Simulation summary

| Crystal | Symmetry | System | Theory | Volume [Å³/atom] | experiment |
|---|---|---|---|---|---|
| yttrium orthoaluminate (YAlO3) | P3m1 | -2% biaxial strain in the (0001) plane | GAM | 12.9 | unstrained YAlO3 (P63/mmc): volume 12.34 Å³/atom (diffraction) |
| MgZnO2 | P-6m2 | +0.8% uniaxial strain along [1-100] | DFT-PBEsol | 11.2 | - |